DFT results

RbPb₂PBr₂ [P6̄m2], -1% equibiaxial strain in (0001); WC; theoretical bandgap: 0.28 eV
Rb₃NaCo₂F₈ [P3̄m1]; PBE+U; a: 6.170 Å; lattice constant c: 7.951 Å
ordered W₀.₅Mo₀.₅S₃ [Amm2]; rev-vdW-DF2 (remark: doubtful); DOS near E_F (about ±0.2 eV): 0.363 states/eV per atom
K₂SbNbO₆ [Pm], shear strain of +1.5% between the [100] and [010] directions; PBE0@PBE; theoretical E_g (direct): 4.040 eV
Au₃Cd₂ [C2/m], -0.5% strain applied along the [010] axis; DFT (PBEsol); longest Cd–X distance (X = first-shell neighbor): 3.025 Å; average transverse strain: 0.244 %
Ta₄MoS₈ [P3̄m1]; PBE+D3(BJ); atomic volume: 17.2 A^3/atom
elemental ruthenium (Ru) [Fm3̄m]; SCAN; DOS near E_F (about ±0.2 eV): 1.007 states/eV per atom; average Fermi velocity: 7.116 10⁵ m/s
1T-nickel ditelluride, -1.5% equibiaxial strain in (101̄0); PBE+D3(BJ); lowest zone-centre optic mode frequency (negative when imaginary): 82.60 cm⁻¹
wurtzite aluminium antimonide; GW (G0W0 from PBE); theoretical E_g (direct): 1.701 eV; vs experimental value: AlSb (F-43m): smallest direct gap 2.22 eV (300 K)
WMoTe4 [P-6m2], -2.25% biaxial strain in the (0001) plane; DFT (LDA); hole effective mass (harmonic mean over directions): 0.574 m_e
cadmium monosulfide (CdS) [P6₃mc], using the CdSe cell parameters; DFT (PBE) (remark: without LO-TO splitting); highest phonon wavenumber at q = 0 (without LO–TO splitting): 232 cm⁻¹; vs experimental value: CdS (F-43m): highest zone-centre phonon 246 cm⁻¹ (film, 4.1 nm, 100 K, in situ resonant Raman)
Ni [Fm-3m]; DFT (PBE); atomic volume: 10.9 A^3/atom; vs experimental value: volume 10.94 Å³/atom (diffraction)
Ge₂MnS₄, 2D form; DFT (LDA); largest local magnetic moment (spin contribution): 2.409 μB
Sr2SnZrO6 [P4/mmm], at 3 GPa; rigid-ion Morse (force field); atomic volume: 13.7 A^3/atom
Ta₆AlSnC₄ [P6̄m2]; PBEsol+SOC (remark: doubtful: it includes the strain energy of another functional's geometry); formation energy per atom: -0.57 eV/atom
TiAsCl [P3m1], -1% biaxial strain in the (0001) plane; PBE+D3(BJ); strain perpendicular to the (0001) plane: 0.443 %
Cd₅HgTe₆ [P3m1]; HSE06@PBE; theoretical E_g (direct): 1.179 eV
InB5N4As2 [Cm]; rev-vdW-DF2 (remark: doubtful: the cell's symmetry or starting geometry may have kept it from a lower structure); D_calc: 3.779 g/cm3; mean nearest-neighbour distance: 1.619 Å; a: 15.29 Å; cell length b: 2.888 Å; lattice constant c: 9.521 Å; β angle of the conventional unit cell: 128.4 degrees
HfZr3O8 [R-3m]; MACE-MPA-0 (machine-learned potential); single-crystal elastic constant C44: 158.9 GPa
cubic barium zirconium oxide [Pm3̄m]; MS2 (remark: doubtful: it includes the strain energy of another functional's geometry); formation energy per atom: -3.49 eV/atom; vs experimental value: formation enthalpy -1779.4 kJ/mol
xanthoconite silver orthothioarsenite, -3% strain applied along the [001] axis; DFT (r2SCAN); hole effective mass (harmonic mean over directions): 1.397 m_e; strain energy per atom: 1.789 meV per atom; axial stress under uniaxial loading (tensile positive): -0.842 GPa
BST 50/50 (BaSrTi₂O₆) [I4mm]; DFT (PBE); m_e*: 0.58 m_e
TiTa2CN2 [P-3m1]; vdW-DF-cx (remark: doubtful: it includes the strain energy of another functional's geometry); formation energy per atom: -1.44 eV/atom
Y₂AlN₃ [Immm]; DFT (LDA) (remark: doubtful); m_e*: 0.25 m_e